Simulation summary

As measured, Na2B4O7 (P-1) has a volume of 11.34 Å³/atom (298 K, diffraction).
Q: What does r²SCAN give for Na2B4O7 in I41cd?
A: The average volume per atom is 10.0 A^3/atom.

When ScGa2 (Imma) is measured, the volume is 18.06 Å³/atom (diffraction).
Task: estimate the r²SCAN result for ScGa2 in P6/mmm.
Answer: average volume per atom 17.5 A^3/atom